* Ga2AlI5 in P21/c: r2SCAN formation energy -0.53 eV per atom
* magnesium hafnium boride Mg3HfB4 in P-6m2, #187: r2SCAN formation energy -0.43 eV per atom
* ErPt in Pnma: r2SCAN formation energy -1.44 eV per atom; vs experiment: formation enthalpy = -237 kJ/mol (powder, direct synthesis calorimetry)
* LaNiAl in C2/m: r2SCAN formation energy -0.53 eV per atom
* rubidium palladium germanide RbPd2Ge2 in I4/mmm, #139: r2SCAN formation energy -0.36 eV per atom
* yttrium manganese silicide YMn2Si2 in I4/mmm, #139: r2SCAN formation energy -0.63 eV per atom
* scandium indium nitride Sc2In4N in Amm2, #38: r2SCAN formation energy -0.50 eV per atom
* ThOS in P4/nmm, #129: r²SCAN+rVV10 formation energy -3.41 eV per atom
* barium bismuth indium oxide Ba2BiInO6 in I4/mmm, #139: r2SCAN formation energy -2.13 eV per atom
* copper zirconium sulfide Cu4ZrS4 in I-42m, #121: r²SCAN+rVV10 formation energy -0.69 eV per atom
* lithium copper oxide LiCuO2 in C2/m, #12: r2SCAN formation energy -1.25 eV per atom
* AcPtIn intermetallic in P-62m, #189: r2SCAN formation energy -1.05 eV per atom